Heusler TmAu2In: theory against experiment

### Lattice constant a
| source | value | notes |
|---|---|---|
| DFT-PBEsol | 6.878 Å | calculated |
| measured | 6.856 Å | Heusler type, 298 K, cubic cell doubled relative to CsCl cell |

### Volume
| source | value | notes |
|---|---|---|
| PET-OMat-S (machine-learned potential) | 20.74 Å³/atom | calculated |
| r²SCAN+rVV10 | 20.48 Å³/atom | calculated |
| DFT-PBEsol | 20.34 Å³/atom | calculated |
| DFT (r2SCAN) | 20.34 Å³/atom | calculated |
| PBE+U | 21.77 Å³/atom | calculated |
| MACE-MPA-0 (machine-learned potential) | 21 Å³/atom | calculated |
| DFT-PBE | 20.96 Å³/atom | calculated |
| measured | 20.14 Å³/atom | diffraction |